In2ScN3(010) surface (space group #71), 9.3 Å thick film / HSEsol / E_vac − E_VBM: 4.61 eV
beta-strontium cyanamide(10-10) surface, 5.7 Å thick film / r2SCAN+SOC / E_vac − E_VBM: 3.92 eV
AgAuK2O4(010) surface (space group #38), 6.4 Å thick film / HSE / E_vac − E_VBM: 4.92 eV
CdS (cadmium sulfide) (space group #59), (010) facet, 19.1 Å thick film / SCAN / E_vac − E_VBM: 6.16 eV; vs experiment: CdS (P63mc): ionisation energy 7.26 eV (photoemission)
Ca4GeS5 (space group I4), (100) surface, 13.3 Å film / HLE16 / E_vac − E_VBM: 5.52 eV
Zn3SeTe2(10-10) surface (space group #186), 7.2 Å thick film / GGA-PBEsol / E_vac − E_VBM: 5.20 eV
Pb3Mg2S4Se(11-20) surface (space group #166), 6.0 Å thick film / r²SCAN / E_vac − E_VBM: 4.74 eV
AlBa3N3(0001) surface (space group #176), 11.1 Å thick film / TM / E_vac − E_VBM: 2.80 eV
Sn2InSb(110) surface (space group #122), 4.6 Å thick film / HSE / E_vac − E_VBM: 4.45 eV
Sn2HfSiO6 (space group R3), sheet, 3 layers / HSEsol (remark: doubtful) / E_vac − E_VBM: 5.09 eV
TiCaN2(100) surface (space group #59), 5.4 Å thick film / r²SCAN / E_vac − E_VBM: 3.73 eV
Cd4ZnSeTe4 (space group Cm), (010) surface, 8.9 Å film / GGA-PBEsol / E_vac − E_VBM: 5.35 eV
Zn2Cd3Se2Te3(010) surface (space group #44), 8.7 Å thick film / HISS / E_vac − E_VBM: 5.94 eV
Cd3MgS2Se2(11-20) surface (space group #160), 4.2 Å thick film / HSE03 / E_vac − E_VBM: 6.48 eV
Bi2Te3 (bismuth telluride) (space group #62), free-standing 2D crystal, thickness 1 layer / r2SCAN+rVV10 / E_vac − E_VBM: 5.45 eV; vs experiment: Bi2Te3 (R-3m): ionisation energy 5.3 eV (photoemission threshold)
Zn2CdSe3, free-standing 2D crystal / GGA-PBEsol / E_vac − E_VBM: 5.94 eV